Computed values

According to MACE-MPA-0 (machine-learned potential), M'-YTaO$_4$ has an energy of formation of -3.4 eV per atom. Experiment gives it a formation enthalpy of -2067 kJ/mol (M' monoclinic, powder, 298 K, oxide melt solution calorimetry with literature oxide enthalpies).
According to PBE, WMoO6 [Pmm2] (-2.4% biaxial strain in the (001) plane) (remark: doubtful) has an energy relative to the unstrained cell of 19.79 meV/atom.
According to r2SCAN, rock-salt HfC [Fm-3m] has a volume of 13 Å³ per atom.
At the PBE level, TiSiC2 [P63mc] (+3% uniaxial strain along [0001]) (remark: doubtful) shows a static permittivity of 20.
According to r2SCAN, the strontium titanium iron oxide Sr$_2$TiFeO$_6$ [Fm$\bar{3}$m, no. 225] (-1.5% uniaxial strain along [110]) has a density of 5.487 g/cm³, a mean distance to the nearest neighbour of 2.054 Å, a shortest distance from O to its first shell of neighbours of 1.877 Å, a longest distance from O to its first shell of neighbours of 1.954 Å and a mean transverse strain of 0.722 %.
At the r²SCAN+D3(BJ)-ATM level, wurtzite GaN [P6$_3$mc, no. 186] (+0.75% biaxial strain in the (0001) plane) shows a hole mass (harmonic mean over directions) of 0.434 m_e, an energy relative to the unstrained cell of 1.780 meV/atom and a mean in-plane stress, positive in tension of 3.318 GPa. In experiments on unstrained GaN (hexagonal, P63mc), the hole mass is 0.8 m_e (300 K).
According to MACE-MPA-0 (machine-learned potential), the titanium tantalum aluminum carbide Ti$_3$Ta$_3$Al$_2$C$_4$ [P$\bar{3}$m1, no. 164] (+0.8% biaxial strain in the (11-20) plane) has a volume of 13 Å³ per atom.
According to PET-OMat-S+D3(BJ) (machine-learned potential), ordered PbZr$_{0.5}$Ti$_{0.5}$O$_3$ [Imm2, no. 44] (+3% shear strain between [010] and [001]) has an energy relative to the unstrained cell of 1.597 meV/atom and a shear stress of 1.506 GPa.
At the LDA level, the cadmium sulfide CdS [F$\bar{4}$3m, no. 216] (on the lattice of CdSe) shows a shear modulus (Hill average) of 20.62 GPa, a Young's modulus (Hill average) of 51.95 GPa, an elastic constant C11 of 53.68 GPa, an elastic constant C12 of 27.19 GPa and an elastic constant C44 of 27.75 GPa. Measurements on unstrained CdS (P63mc) find a Young's modulus of 42 GPa. Measurements on unstrained CdS (hexagonal, P63mc) find a shear modulus of 15 GPa (polycrystal, 293 K).
At the GFN1-xTB (tight binding) level, Si4GeSn3 [P2] (+2% uniaxial strain along [010]) shows an energy relative to the unstrained cell of 1.744 meV/atom and a uniaxial stress, positive in tension of 1.022 GPa.
According to PBEsol, ordered Ge$_{0.625}$Si$_{0.375}$ [P3m1, no. 156] (-3.6% uniaxial strain along [0001], other dimensions held) (remark: without LO-TO splitting) has a top optical phonon of 486 cm⁻¹.
According to PBEsol, the niobium titanium aluminum carbide NbTiAlC [P$\bar{3}$m1, no. 164] has a volume of 14 Å³ per atom.